{"compound": "Ca4B2O6BrCl", "space_group": "P3m1", "method": "DFT-PBEsol", "elastic constant C13 [GPa]": 31.19, "elastic constant C33 [GPa]": 84.55, "elastic constant C44 [GPa]": 17.43, "Poisson's ratio (Hill average)": 0.299, "longitudinal speed of sound in a polycrystal [km/s]": 5.856, "transverse speed of sound in a polycrystal [km/s]": 3.135}
{"compound": "trigonal selenium", "system": "+1% [0001] uniaxial strain", "method": "HSE06+D3(BJ)", "calculated smallest direct gap [eV]": 1.531, "experimental value": "unstrained Se (P3221): smallest direct gap 1.95 eV (at an unstated temperature)"}